DFT results

Within HSE06+D3(BJ), trigonal HfZrTiSe₆ (#156) (on the lattice of HfZrTiS6) is found to have a calculated band gap of 0.00 eV.
Within HSEsol, monoclinic Hf₅InPt₄ (#12) is found to have a calculated band gap of 0.00 eV.
rhombohedral Ga₃PO₇ (#160) was studied in HSE06 hybrid DFT, where its calculated band gap equals 5.43 eV.
tetragonal dihafnium nitride (#136) was studied in DFT (PBEsol), where its calculated band gap equals 0.00 eV.
rock-salt PbSe (Fm-3m) (+1.2% biaxial strain in the (110) plane) was studied in HSE12, where its calculated band gap equals 0.88 eV. In the lab, unstrained PbSe (rocksalt, Fm-3m) shows a band gap of 0.26 eV (direct).
Within LC-ωPBE, anatase-type SnO2 (I41/amd) is found to have a calculated band gap of 8.91 eV. Experimentally, SnO2 (tetragonal) has a band gap of 3.6 eV (bulk value).
Within HSE06 hybrid DFT, hexagonal NiSn (#194) (-1.5% uniaxial strain along [0001]) is found to have a calculated band gap of 0.00 eV.
La2S2BrI (Pmm2) was studied in r²SCAN+D3(BJ) (remark: doubtful: it relaxed to a cell whose proportions differ from the given one's by over 8%), where its calculated band gap equals 3.18 eV.
rhombohedral ordered PbS₀.₂₅Te₀.₇₅ (#166) was studied in HISS+SOC (remark: doubtful: the k-points may have missed a band edge, or a crossing of bands), where its calculated band gap equals 0.27 eV.
Within r2SCAN meta-GGA, tetragonal MgGa₂Te₄ (#82) is found to have a calculated band gap of 1.85 eV.
Within PBEsol+DMFT, cubic Mn₂CoGa (#216) (+1.6% biaxial strain in the (111) plane) is found to have a calculated band gap of 0.00 eV. When unstrained Mn2CoGa (F-43m) is measured, the band gap is 0 eV (metallic, no gap).
Within SG4, Pd3In (Pm-3m) is found to have a calculated band gap of 0.00 eV.
Sc2YGaN4 (C2/m) (on the lattice of Sc2InGaN4) was studied in HSE06 hybrid DFT, where its calculated band gap equals 1.56 eV.
Within r2SCAN meta-GGA, trigonal Cs₃Cl₂I (#164) is found to have a calculated band gap of 4.41 eV.
monoclinic PtS₂Cl₂ (#12) was studied in rVV10, where its calculated band gap equals 0.77 eV.
SnBi4S7 (P-3m1) (+1.2% uniaxial strain along [11-20]) was studied in HSE06 hybrid DFT, where its calculated band gap equals 1.05 eV.